DFT results

Mg3PI3 (Pm) / r2SCAN / density 3.315 g/cm³ / mean distance to the nearest neighbour 2.609 Å / lattice constant a 7.205 Å / lattice constant b 4.384 Å / lattice constant c 7.685 Å / β of the conventional cell 90.09 °
NbSi (Pm-3m) / r2SCAN / density 6.459 g/cm³ / mean distance to the nearest neighbour 2.724 Å / lattice constant a 3.145 Å / shortest distance from Nb to another atom 2.724 Å
MoPt2-type Pt2V (Immm) / PBEsol / density 17.23 g/cm³ / mean distance to the nearest neighbour 2.674 Å / lattice constant a 2.707 Å / lattice constant b 3.784 Å / lattice constant c 8.304 Å / mean distance from the Pt site to its 12 nearest neighbours 2.722 Å; vs measured: a = 2.724 Å (X-ray powder diffraction, on the paper's own axes)
lithium silver lead fluoride (LiAgPbF6) (P312) / r2SCAN / density 5.692 g/cm³ / mean distance to the nearest neighbour 2.133 Å / lattice constant a 5.652 Å / lattice constant c 4.597 Å / mean distance from the Li site to its 6 nearest neighbours 2.150 Å
silver thallium indium iodide (Ag2TlInI4) (P2/m) / r2SCAN / density 6.194 g/cm³ / mean distance to the nearest neighbour 3.181 Å / lattice constant a 7.824 Å / lattice constant b 4.529 Å / lattice constant c 8.306 Å / β of the conventional cell 108.3 °
cesium tribromide (P-1) / HSE06 / density 3.073 g/cm³ / mean distance to the nearest neighbour 2.819 Å / lattice constant a 7.258 Å / lattice constant b 7.463 Å / lattice constant c 8.531 Å / mean distance from the Cs site to its 8 nearest neighbours 3.778 Å
WGe2 (Fddd) / r2SCAN / density 12.05 g/cm³ / mean distance to the nearest neighbour 2.656 Å / lattice constant a 4.777 Å / lattice constant b 8.347 Å / lattice constant c 9.100 Å / mean distance from the W site to its 10 nearest neighbours 2.729 Å; vs measured: WGe2 (MoSi2 type, I4/mmm): density = 12.1 g/cm³ (X-ray density, Ge-rich limit of homogeneity range, X-ray powder diffraction)
Sc4AsP2Bi (P2/m) / r2SCAN / density 5.166 g/cm³ / mean distance to the nearest neighbour 2.704 Å / lattice constant a 6.759 Å / lattice constant b 3.879 Å / lattice constant c 6.822 Å / β of the conventional cell 109.1 °